Calculated properties

Formula & Space group & System & Functional & Remark & Result & observed \\
\hline
Ba2SrMoO6 & Fm-3m & - & DFT-HSE06 & - & calculated least direct gap 3.58 eV; density 5.84 g/cm³; energy above competing phases 25 meV/atom & - \\
LuBaAgSe$_{3}$ & #63 & - & r2SCAN+rVV10 with independent particles and r2SCAN+rVV10's gap & - & electronic permittivity by independent particles 7.12; spread of the onset of absorption between polarisations 0.77 eV & - \\
Al$_{2}$IrHf$_{6}$ & #189 & - & PET-MAD, Reuss's bound at 300 K, on a structure that the potential relaxed and DFT didn't & - & Reuss bulk modulus at 300 K by a learned potential 113.1 GPa & - \\
baddeleyite-type NbON & - & - & DFT-HSE06 & - & calculated least direct gap 2.86 eV & NbON (P21/c): band gap 2.1 eV (film) \\
chalcostibite CuSbS$_{2}$ & - & - & r2SCAN+D4 & - & density 5.04 g/cm³; energy above competing phases 3 meV/atom & density 4.95 g/cm³ (chalcostibite, natural mineral) \\
PrPdCd₄ & Cmcm, no. 63 & - & DFT-r2SCAN & - & volume 23.0 Å³/atom & - \\
GaAsBr & #166 & - & r2SCAN+rVV10 & - & volume 27.2 Å³/atom & - \\
InSiHS & #11 & - & r2SCAN+rVV10 & - & mean electron mass 0.36 m_e & - \\
WTiK$_{4}$P$_{4}$ & #23 & - & r2SCAN+rVV10 & the magnetic order is undecided & largest atomic moment 0.81 μB; magnetisation 0.00 T; lead of parallel spins over the best other order -1 meV per magnetic atom & - \\
Pt$_{2}$CsP$_{2}$ & #139 & - & a learned potential, on a structure that the potential relaxed and DFT didn't & - & volume by a learned potential, on a structure that it relaxed and DFT didn't 23.32 Å³ per atom; formation energy by a learned potential, on a structure that it relaxed and DFT didn't -0.427 eV per atom; energy above rivals by a learned potential, on a structure that it relaxed and DFT didn't 160 meV per atom & - \\
Ge$_{2}$ON$_{2}$ & #36 & gap: HSE06, wavelength: 589, thickness: 500 & an independent-particle absorption spectrum (r2SCAN+rVV10, shifted to HSE06's gap) & - & Abbe number 39.8 & - \\
rock-salt TiN & Fm-3m & - & DFT-r2SCAN & - & density 5.42 g/cm³; cohesive energy 6.68 eV/atom; states at Fermi level 0.407 per eV per atom & density 5.4 g/cm³ (cubic, 293 K), cohesive energy 6.62 eV per atom (NaCl type) \\